DFT results

EuCuSF (space group P4/nmm), +1% [001] uniaxial strain by TASK -> net magnetization 1.8 μB/atom
Mo4Rh8Co3Ni (space group Cm), biaxially strained by +2% in the (010) plane by r2SCAN -> net magnetization 0.3 μB/atom
B5P2AsSb2 (space group R3m) by PBEsol -> V/N 14 Å³/atom
LiHTe (space group Pmc21), +1.5% biaxial strain in the (100) plane by LAK (remark: doubtful) -> m_e* 0.48 m_0
Cr2HgN (space group Pmmn) by PBEsol+DMFT -> largest lasting magnetic moment of any d shell in the paramagnetic regime 3.008 μB, largest instantaneous d-shell moment m_inst 3.390 μB
D019 Fe3Ge (space group P63/mmc) by WC -> net magnetization 1.6 μB/atom [lab value: saturation moment per atom = 1.637 μB (hexagonal DO19, 5 K, VSM magnetometry)]
FeRuAu2O8 (space group I-4) by LDA (remark: doubtful: it includes the strain energy of another functional's geometry) -> heat of formation -0.7 eV/atom
U2BiN2 (space group I4/mmm), biaxially strained by +1.6% in the (001) plane by PBEsol -> length of lattice vector a 3.915 Å, lattice constant c 12.12 Å, density 12.75 g/cc, average nearest-neighbor distance ⟨d_NN⟩ 2.470 Å, shortest N–X distance (X in the first shell) 2.243 Å, d_max from N to its first coordination shell 2.243 Å [lab value: unstrained U2BiN2 (I4/mmm): a = 3.929, c = 12.548 Å (diffraction)]
LiBa4Bi3O12 (space group Im-3m), -2% [111] uniaxial strain by HSE06 -> length of lattice vector a 8.456 Å, density 7.558 g/cc, average nearest-neighbor distance ⟨d_NN⟩ 2.236 Å, shortest Ba–X distance (X in the first shell) 2.936 Å, d_max from Ba to its first coordination shell 3.026 Å, average transverse strain 0.522 %
Cs2ZnGeSe4 (space group P4/nbm) by SevenNet-0 (machine-learned potential) -> lowest optical-branch frequency at the BZ center (negative for an imaginary mode) 18.35 1/cm
α-oxygen, +2% [010] uniaxial strain by HISS -> highest spin moment of any atom 0.661 μB
Mn2In3 (space group P4/m) by PBEsol (remark: not the ground state) -> heat of formation 0.3 eV/atom
CrTlF6 (space group R-3) by PBEsol+SOC -> net magnetization 0.1 μB/atom
Hg3TeSe2 (space group Cmc21), -3% uniaxial strain along [001], other dimensions held by Hartree-Fock -> computed direct gap E_g,dir 5.809 eV
In5P2As2Sb (space group C2) by HSE06 -> computed bandgap energy 0.7 eV
Sn2H4O2SSe (space group Pc) by r2SCAN+rVV10 -> heat of formation -0.3 eV/atom